Measurements on GeSe (Pnma) find an electron affinity of 4.27 eV (ionisation energy less the band gap). rev-vdW-DF2 predicts that a sheet of alpha-GeSe (Pnma) (1 layer) has an electron affinity (EA) of 3.54 eV.

DFT-PBE predicts that the (10-10) surface plane of hexagonal Hf<sub>3</sub>As<sub>2</sub>S<sub>3</sub> (P-62m) (film 6.2 angstroms in thickness) has an ionization potential (IP) of 3.61 eV.

DFT-r2SCAN gives a neutral Ge vacancy (site 2 of 2) in SiGe5N8 (I-4) (28-atom cell) (remark: doubtful) a maximum site-projected spin moment of 0.567 μ_B.

DFT-PBEsol predicts that the (11-20) surface of InScO3 (P3m1) (6.7 Å film) has an ionization potential (IP) of 5.25 eV.